Within r²SCAN, SrCd$_2$Hg$_6$ [Immm] (remark: without LO-TO splitting) is found to have a highest zone-center phonon frequency of 112 cm-1.

InAlSe2 [R-3m] was studied in SevenNet-0 (machine-learned potential) (remark: without LO-TO splitting), where its highest zone-center phonon frequency equals 321 cm-1.

LaCrO4 [C2/c] was studied in MACE-MPA-0 (machine-learned potential) (remark: without LO-TO splitting), where its highest zone-center phonon frequency equals 736 cm-1.

Within GGA-PBEsol, Hf$_2$ZrTiO$_8$ [I-42m] (remark: without LO-TO splitting) is found to have a highest zone-center phonon frequency of 731 cm-1.

C2N2O6S2 [C2/c] (at 1.5 GPa) was studied in PET-OMat-S+D3(BJ) (machine-learned potential) (remark: without LO-TO splitting), where its highest zone-center phonon frequency equals 1697 cm-1.

Within GGA-PBEsol, CdS [P6$_3$mc] (remark: without LO-TO splitting) is found to have a highest zone-center phonon frequency of 297 cm-1. In the lab, CdS (F-43m) shows a highest zone-centre phonon of 246 cm⁻¹ (film, 4.1 nm, 100 K, in situ resonant Raman).

Sc$_2$ZrIn [P4/mmm] was studied in GGA-PBEsol (remark: without LO-TO splitting), where its highest zone-center phonon frequency equals 213 cm-1.

Within SevenNet-l3i5+D3(BJ) (machine-learned potential), C$_{14}$H$_{20}$AuF$_{12}$N$_2$O$_2$ [P2/c] (remark: without LO-TO splitting) is found to have a highest zone-center phonon frequency of 3313 cm-1.